Calculated properties

[WC] Sn2In3Ni4Sb (space group P3m1, #156), under biaxial strain of -3.6% in the (0001) plane: N(E) within ~0.2 eV of EF = 0.365 states/eV per atom
[PBEsol] LiNi2Co (space group P4/mmm, #123): volumetric mass density = 6.988 g/cm³, average nearest-neighbor distance ⟨dNN⟩ = 2.423 Å, unit cell dimension a = 2.456 Å, cell length c = 7.222 Å
[PBEsol] ZnAu2LaGe (space group P4/nmm, #129), at the lattice parameters of LaAu2ZnSn (remark: doubtful): N(E) within ~0.2 eV of EF = 0.492 states/eV per atom
[B1WC] Ti3PbO7 (space group P2_1/m, #11), uniaxial [010] strain of +3%: calculated E_gap = 3.28 eV
[r2SCAN-L] C3Si (space group Pmma, #51): calculated E_gap = 0.84 eV
[PBEsol] Pb4Mn (space group Fmmm, #69), under biaxial strain of -2% in the (001) plane (remark: not the ground state; doubtful: the average over energy may be far from the value at the Fermi level itself, and can even change the other way): N(E) within ~0.4 eV of EF = 0.642 states/eV per atom
[HSE06] Cu6Pt5Ni3Co2 (space group P1, #1), P1 ordered phase, 62% dissimilar pairs: net spin moment = 0.52 μB per atom
[PBEsol+DMFT] VCoPb2O6 (space group Fm-3m, #225), at the lattice parameters of Pb2CoNbO6: largest long-lived d-shell local moment in the paramagnetic state = 3.689 μB, largest unscreened (instantaneous) d-shell local moment = 3.731 μB
[SevenNet-l3i5 (machine-learned potential)] V8O15 (space group P-1, #2), uniaxial [010] strain of +1.5%: E_strained − E_unstrained = 1.315 meV/atom, applied uniaxial stress (σ > 0 for tension) = 2.731 GPa
[r2SCAN+rVV10] C5FeO5 (space group C2/c, #15), under biaxial strain of +1% in the (001) plane: E_strained − E_unstrained = 0.158 meV/atom, mean biaxial stress (tension positive) = 0.129 GPa
[HSE06] Ag2ZrWO6 (space group R3): atomic volume = 14.0 A^3/atom
[r2SCAN] tetragonal Ruddlesden–Popper Mn2Ca3O7 (remark: not the ground state): maximum atom-resolved spin moment = 2.512 μB
[HSE06] Cs3RhF6 (space group Fm-3m): atomic volume = 21.8 A^3/atom
[r2SCAN+rVV10] Pt3S2Se2Te2 (space group P3m1, #156), ε = +3% along [11-20], all other strain components zero: calculated E_gap = 0.00 eV
[BEEF-vdW] Rh4La3Si4 (space group Immm, #71): atomic volume = 19.9 A^3/atom
[PBEsol+SOC] Co8MoNb2Ta (space group P3m1, #156), P = 2.5 GPa: net spin moment = 0.13 μB per atom
[HISS] MnPt (space group P4/mmm, #123), uniaxial [100] strain of +1.5%: calculated E_gap = 0.00 eV; vs lab value: unstrained MnPt (P4/mmm): band gap = 0 eV (metallic, no gap)
[r2SCAN] HgCd7S7Se (space group R3m, #160), uniaxial [0001] strain of -1%: average transverse strain = 0.318 %
[r2SCAN] TiPrGe (space group P4/nmm, #129), under biaxial strain of +2.4% in the (100) plane, other dimensions fixed: maximum atom-resolved spin moment = 2.172 μB
[PET-OMAD-S (machine-learned potential)] Zn4RhIrMg2 (space group Amm2, #38): formation energy per atom = -0.23 eV atom⁻¹
[rVV10] Te2SbAsCl2 (space group Cm, #8): atomic volume = 29.8 A^3/atom
[r2SCAN+rVV10] NiGeO3 (space group R32, #155), R32 ordered phase, 88% dissimilar pairs (remark: not the ground state; doubtful: it includes the strain energy of another functional's geometry): energy relative to the R-3 ordering with 25% unlike pairs = 59.84 meV/atom
[PET-OMAD-S (machine-learned potential)] Cd4HgS2Te3 (space group R3m, #160): min. optical phonon freq. at Γ (imag. as negative) = 17.26 cm⁻¹
[MACE-MPA-0 (machine-learned potential)] In5AlCu2P4S4 (space group I-42m, #121): atomic volume = 23.5 A^3/atom